Computed values

Ba2HfPbO6 (space group P4/mmm), +2.4% uniaxial strain along [001] by r²SCAN => strain energy 6.072 meV per atom, uniaxial stress (+ tensile, − compressive) 5.186 GPa
KH2PO3S (space group Cm), +1% biaxial strain in the (010) plane, other dimensions held by PBE0@PBE => calculated band-gap energy 6.69 eV
AlB₅N₆ (space group P-62m, hexagonal), under uniaxial strain of +3% in the [1-100] direction, other dimensions fixed by r²SCAN => hole effective mass (harmonic mean over directions) 1.119 mₑ
PbSi₃C₄ (space group P3m1, trigonal) by GGA-PBEsol => average volume per atom 12.1 A^3/atom
HfTiN₂ (space group C2/m, monoclinic) by r²SCAN => formation enthalpy -1.97 eV per atom
BaFe₄Sn₂ (space group I4/mcm, tetragonal) by GGA-PBE => formation enthalpy -0.01 eV per atom
anatase-type SnO₂, uniaxial strain ε = +1% along [001] by DFT-LDA => lowest zone-centre optic mode frequency (negative when imaginary) 148.1 1/cm, average high-frequency dielectric constant 4.085; vs measured: unstrained SnO2 (rutile, P42/mnm): electronic permittivity = 4 (directional average)
WMoSe₄ (space group Cc, monoclinic) by rev-vdW-DF2 => average volume per atom 20.6 A^3/atom
PbTiO3 (space group Amm2), on the lattice of PbZrO3 by PBE0 => calculated band-gap energy 4.45 eV
Fe₄B₃C₃O₁₅ (space group R3, rhombohedral) by PBE+U => average volume per atom 13.0 A^3/atom
Al2SeS (space group P-6m2), +3% biaxial strain in the (0001) plane by PBEsol+D3(BJ) => calculated min. direct gap 1.659 eV
Gd₂Ni₃In₉ (space group Cmcm, orthorhombic) by PBE+U => magnetic moment 0.00 μB per atom
HfVSSe₃ (space group P3m1, trigonal), uniaxial strain ε = +1% along [1-100] by vdW-DF2 => calculated band-gap energy 0.00 eV
CuAgIn5Sn (space group P4mm), at 1.5 GPa by DFT-LDA (remark: doubtful) => density of states within about 0.2 eV of the Fermi energy 0.350 states/eV per atom
AlNi (space group R-3m, rhombohedral) by r²SCAN => density of states within about 0.2 eV of the Fermi energy 0.376 states/eV per atom, average band velocity magnitude at EF 6.687 10⁵ m/s
HfSiC₂ (space group P6₃mc, hexagonal) by GGA-PBEsol => formation enthalpy -0.06 eV per atom
Bi₂Se₂Te, free-standing 2D crystal, +2% equibiaxial in-plane strain by DFT-LDA => ionization potential (IP) 6.16 eV
FeScO3 (space group R32), at 4 GPa by GGA-PBEsol => largest on-site spin moment 3.412 Bohr magnetons; vs measured: FeScO3 (R3c) at ambient pressure: ordered moment = 3.71 μB (for Fe, roughly, at 5 K)
Sc₂O₃ (space group P-3m1, trigonal) by GGA-PBE => static dielectric constant 30.7; vs measured: Sc2O3 (Ia-3): static permittivity = 14.5
sphalerite (ZnS), (001) in-plane biaxial strain of +2% by DFT-LDA => strain energy 4.246 meV per atom, ⟨σ∥⟩ (tension positive) 1.897 GPa
ScSbSe2Te (space group R3m) by LDA (VWN) => calculated band-gap energy 0.94 eV
RbCdF3 (space group Pm-3m), -2.25% biaxial strain in the (110) plane by WC (remark: doubtful) => hole effective mass (harmonic mean over directions) 0.910 mₑ
DyFe6Si6 (space group P6/mmm) by GGA-PBE => cell parameter a 4.929 Å, c-axis lattice parameter 7.823 Å
CsRbO (space group F-43m, cubic), (001) in-plane biaxial strain of -1% by r²SCAN => average volume per atom 27.9 A^3/atom
alpha-BeCl₂ by DFT-LDA => lowest zone-centre optic mode frequency (negative when imaginary) 79.39 1/cm
Ba₂LaNbO₆ (space group C2/m, monoclinic), (010) in-plane biaxial strain of -0.8% by SevenNet-0 (machine-learned potential) => strain energy 1.363 meV per atom, ⟨σ∥⟩ (tension positive) -1.674 GPa
NaCuI₂ (space group R-3m, rhombohedral) by DFT-LDA => average volume per atom 25.6 A^3/atom
WSe3 (space group P6/mmm) by GFN1-xTB (tight binding) => average volume per atom 31.9 A^3/atom
Pb₂AlNbO₆ (space group P4/mmm, tetragonal), (110) in-plane biaxial strain of +2.4% by GGA-PBEsol => cell parameter a 3.958 Å, c-axis lattice parameter 7.987 Å, calculated density 8.371 g/cm3, mean nearest-neighbor separation 2.109 Å, minimum first-shell coordination distance d_min of Al 1.979 Å, maximum first-shell bond length around aluminum 1.984 Å
W2S3Te (space group P3m1) by rVV10 => average volume per atom 20.3 A^3/atom
CrTi₄NbN₆ (space group P-3m1, trigonal), uniaxial strain ε = +1% along [0001] by HSE => calculated band-gap energy 0.00 eV
Al₂AsSb (space group R3m, rhombohedral) by r²SCAN => lowest zone-centre optic mode frequency (negative when imaginary) 65.59 1/cm